DFT results

[DFT-PBE] Pb2CrSe2Te [P3m1]: density of states within about 0.2 eV of the Fermi level = 0.309 states/eV per atom, spin polarisation near the Fermi level = 1.23 %, largest spin moment on one atom = 2.904 μB
[DFT-PBEsol] tetragonal LiBaGaP2 [I-4m2], +2% [001] uniaxial strain: lattice constant a = 3.956 Å, lattice constant c = 13.33 Å, density = 4.392 g/cm³, mean distance to the nearest neighbour = 2.640 Å, shortest distance from Ba to its first shell of neighbours = 3.366 Å, longest distance from Ba to its first shell of neighbours = 3.366 Å
[DFT-PBE] orthorhombic Cu2FeSnSe4 [Fmm2], (100) in-plane biaxial strain of -2.4%: lattice constant a = 8.322 Å, lattice constant b = 7.960 Å, lattice constant c = 11.08 Å, density = 5.590 g/cm³, mean distance to the nearest neighbour = 2.427 Å, shortest distance from Se to its first shell of neighbours = 2.389 Å; vs experiment: unstrained Cu2FeSnSe4 (tetragonal, I-42m): density = 5.63 g/cm³ (calculated from X-ray cell)
[HSEsol] SiO2 [I41/amd]: calculated smallest direct gap = 8.888 eV; vs experiment: SiO2 (P42/mnm): optical gap = 8.75 eV (single crystal, 290 K, optical absorption threshold)
[PET-OMat-S (machine-learned potential)] orthorhombic HfVO4 [Cmmm], -0.5% [001] uniaxial strain: volume = 11.5 Å³/atom
[DFT-r2SCAN] rhombohedral ordered SnSe0.5Te0.5 [R-3m]: volume = 29.5 Å³/atom
[DFT-PBE] hexagonal In2GaAlO6 [P-6m2], +1.5% [0001]/[11-20] shear strain: mean electron effective mass = 0.22 m_e
[PET-MAD-S 1.6+D3(BJ) (machine-learned potential)] double perovskite Sr2AlTaO6 [Fm-3m]: volume = 11.7 Å³/atom
[DFT-PBE] Sr2Pb2As3Cl3 [Cm]: mean distance from the Pb site to its first shell of neighbours = 3.163 Å
[DFT-PBEsol] Cr3Fe3GaBi [Pm], -4.5% uniaxial strain along [100], other dimensions held: calculated band gap = 0.00 eV
[GFN1-xTB (tight binding)] rhombohedral PdCo3Si4 [R3] (remark: without LO-TO splitting): highest zone-center phonon frequency = 380 cm-1
[DFT-PBE] trigonal Zr2InS3 [P-3m1], at p = 1 GPa: volume = 21.6 Å³/atom
[DFT-r2SCAN] SnCrO5 [Pm], on the lattice of SnMoO5 (remark: doubtful: the gap is so narrow that the bands may be crossed or inverted): calculated smallest direct gap = 0.768 eV
[DFT-PBE] rhombohedral TiBiFe2O6 [R3]: volume = 11.9 Å³/atom
[SevenNet-0 (machine-learned potential)] tetragonal Zn3S2Te [I-4m2], (001) in-plane biaxial strain of -3% (remark: without LO-TO splitting): highest zone-center phonon frequency = 282 cm-1
[DFT-PBE] orthorhombic CsScSeTe [Fmmm]: density = 4.110 g/cm³, mean distance to the nearest neighbour = 2.938 Å, lattice constant a = 7.450 Å, lattice constant b = 12.56 Å, lattice constant c = 13.28 Å, mean distance from the Sc site to its 4 nearest neighbours = 2.717 Å
[DFT-PBE] K2BrI [P4/mmm]: formation energy = -1.71 eV/atom
[PET-OMat-S (machine-learned potential)] trigonal ordered Mg0.5Cd0.5Se [P3m1]: volume = 28.4 Å³/atom
[PW91] half-Heusler HfPtGe [F-43m]: mean electron effective mass = 0.25 m_e
[DFT (LDA)] Mo2PTe2 [R-3m] (remark: doubtful: it includes the strain energy of another functional's geometry): formation energy = -0.22 eV/atom
[PET-MAD-S 1.6 (machine-learned potential)] orthorhombic PtGe2 [Pnnm]: volume = 17.8 Å³/atom; vs experiment: volume = 17.39 Å³/atom (diffraction)
[revPBE] Mn2AlB2 MAB phase [Cmmm]: net magnetic moment = 0.16 μB/atom
[DFT-r2SCAN] W2IrPt [Pmm2], -1.5% biaxial strain in the (100) plane: volume = 14.8 Å³/atom
[PBE+D3(BJ)] rhombohedral PbSiP2 [R3m], at p = 2 GPa (remark: doubtful: the k-mesh, or the interpolation on it, may be too coarse; without LO-TO splitting): highest zone-center phonon frequency = 550 cm-1
[DFT-PBE] orthorhombic LuCr2Fe10 [Immm]: net magnetic moment = 1.31 μB/atom
[PET-MAD-S 1.6 (machine-learned potential)] Cd10SSe8Te [Cm] (remark: without LO-TO splitting): highest zone-center phonon frequency = 253 cm-1
[DFT-PBE] monoclinic In4Ga3AlN8 [Pm], +4.5% [001]/[010] shear strain: calculated smallest direct gap = 0.361 eV
[DFT-PBEsol] orthorhombic Sr2ZrTiO6 [Pmm2]: calculated smallest direct gap = 2.794 eV
[DFT-PBE] tetragonal CaAgCoAs2 [I-4m2], (110) in-plane biaxial strain of -2.25% (remark: not the ground state): net magnetic moment = 0.22 μB/atom
[PBE+U] orthorhombic K2Co2Zn4O7 [Pnnm]: formation energy = -1.60 eV/atom
[DFT-PBE] CdZn5O6 [Cm], -2% uniaxial strain along [100]: volume = 13.0 Å³/atom
[DFT-PBEsol] monoclinic PtPd2NiSi4 [Pm], (001) in-plane biaxial strain of -0.75%: density of states within about 0.2 eV of the Fermi level = 0.305 states/eV per atom, energy relative to the unstrained cell = 1.316 meV/atom, mean in-plane stress, positive in tension = -1.986 GPa